DFT results

Compound  Space group  Method  Heat of formation [eV atom⁻¹]  observed
FeSiO3  Pbca, orthorhombic  hybrid DFT (HSE06)  -2.4  formation enthalpy -1195 kJ/mol, or -2.477 eV/atom (orthorhombic)
HfRh  Pm-3m, cubic  r2SCAN, corrected for spin-orbit coupling  -0.9  formation enthalpy -192 kJ/mol (give or take 0.023)